L21 ErCu2In: theory against experiment

Volume: calculated: MACE-MPA-0 (machine-learned potential) 18.26 Å³/atom; DFT-r2SCAN 17.43 Å³/atom; DFT-PBE 18.02 Å³/atom; DFT-PBEsol 17.05 Å³/atom | expt.: 17.58 Å³/atom (diffraction)
Lattice constant a: calculated: DFT-PBEsol 6.524 Å | expt.: 6.581 Å (MnCu2Al type); 6.552 Å (diffraction)